crystal  symmetry  system  theory  remark  result  lab value
yttrium zirconium nitride (YZr2N3)  I4/mmm, #139  -  DFT (r2SCAN)  -  atomic volume 13 A^3/atom  -
PtZn3  I4/mmm  (100) surface, 9.5 Å film  r2SCAN+SOC  doubtful  electronic DOS in a window of about ±0.2 eV centered on the Fermi energy 0.244 states/eV per atom  -
Nb3W  R-3m  neutral W vacancy, 32-atom cell  DFT (PBEsol)  -  electronic DOS in a window of about ±0.4 eV centered on the Fermi energy 1.108 states/eV per atom  -
tantalum niobium molybdenum carbide (TaNb6MoC4)  P3m1, #156  neutral Mo vacancy (V_Mo), pure-element reservoirs, 48-atom supercell  DFT (PBEsol)  -  formation energy 4.4 eV  -
scandium indium nitride (Sc2InN)  Cmcm, #63  neutral N vacancy (V_N), pure-element reservoirs, 32-atom supercell  DFT (LDA)  doubtful: it includes the strain energy of another functional's geometry  formation energy 5.5 eV  -
hafnium titanium copper telluride (Hf5TiCuTe2)  Amm2, #38  -  PET-OMAD-S (machine-learned potential)  -  atomic volume 20 A^3/atom  -
CaAg2TeSe4  Imma  (110) surface, 5.7 Å film  hybrid DFT (HSE06)  -  calculated energy band gap 1.3 eV  -
hafnium tin sulfide (Hf2SnS6)  P-31m, #162  freestanding sheet, 2 layers thick  rVV10  -  me* 0.40 m_0  -
cesium sodium vanadium oxide (Cs2NaVO4)  P21/m, #11  (0 1 0)-oriented surface, 9.2 Å slab  HSE03+SOC  doubtful: it includes the strain energy of another functional's geometry  specific surface energy 0.3 J/m2  -
Pt10PbGeP2  I4/mmm  -  DFT (r2SCAN)  -  electronic DOS in a window of about ±0.4 eV centered on the Fermi energy 0.386 states/eV per atom  -
yttrium ruthenium iridium selenide (Y8RuIrSe6)  Immm, #71  -  DFT (r2SCAN)  -  E_f -1.7 eV per atom  -
Cd8TeSe4S3  Cm  -  DFT (r2SCAN)  -  atomic volume 28 A^3/atom  -
Hf2MnRh  Fm-3m  -  hybrid DFT (HSE06)  -  electronic DOS in a window of about ±0.2 eV centered on the Fermi energy 0.213 states/eV per atom; ⟨vF⟩ 3.295 10⁵ m/s  -
Ir-Rh compound IrRh2  I41/amd, #141  (0 0 1)-oriented surface, 17.1 Å slab  DFT (r2SCAN)  -  specific surface energy 3.0 J/m2  -
La4In2O  I4/mmm  (100) surface, 4.9 Å film  MACE-MPA-0 (machine-learned potential)  -  specific surface energy 0.6 J/m2  -
mercury zinc selenide (HgZn5Se6)  P1, #1  neutral Se vacancy (V_Se) (site 3 of 6), calculated in a cell of 24 atoms  RS-DDH+SOC  -  calculated widest DOS gap near the Fermi level EF 1.633 eV; calculated E_LUMO − E_HOMO 1.633 eV  -
hafnium tantalum tin sulfide (Hf2TaSnS8)  P3m1, #156  substitutional Sb impurity at the Hf site (Sb_Hf) (site 2 of 2), on 1 of 8 sublattice sites  HSE06+D3(BJ)  -  electronic DOS in a window of about ±0.4 eV centered on the Fermi energy 0.166 states/eV per atom  -
scandium indium gallium nitride (ScInGaN3)  C2/m, #12  substitutional Al impurity at the Ga site (Al_Ga) (site 1 of 2), on 1 of 4 sublattice sites  r2SCANh  -  calculated widest DOS gap near the Fermi level EF 2.753 eV; calculated E_LUMO − E_HOMO 2.753 eV  -
osmium chloride (OsCl4)  Cmmm, #65  -  r2SCAN+D3(BJ)  -  lattice parameter a 7.965 Å; length of lattice vector b 8.291 Å; unit-cell edge length c 3.586 Å  a = 7.929, b = 8.326, c = 3.56 Å (experimental cell quoted from Inorg. Chem. 16, on the paper's own axes)
CsMnBr3  P63/mmc  -  DFT (r2SCAN)  not the ground state  lattice parameter a 7.686 Å; unit-cell edge length c 6.521 Å  a = 7.618, c = 6.519 Å (diffraction)
ordered InSe0.5S0.5  Pmn21, #31  freestanding sheet, 3 layers thick  TASK  -  ionisation energy 6.0 eV  -
Au-In-Sn-Bi compound Au2In2SnBi  Cm, #8  -  HSEsol  -  electronic DOS in a window of about ±0.4 eV centered on the Fermi energy 0.358 states/eV per atom; excess enthalpy over a mechanical mixture of R-3m AuInBi and R-3m AuInSn 4.632 meV atom⁻¹  -
HNiOCl  Cm, #8  substitutional Au impurity at the Ni site (Au_Ni), on 1 of 9 sublattice sites  BEEF-vdW  doubtful: it includes the strain energy of another functional's geometry  substitutional energy 2.6 eV  -
chromium manganese arsenide (CrMnAs)  P4/nmm, #129  substitutional Fe impurity at the Mn site (Fe_Mn), on 1 of 8 sublattice sites  hybrid DFT (HSE06)  doubtful  substitutional energy 0.8 eV  -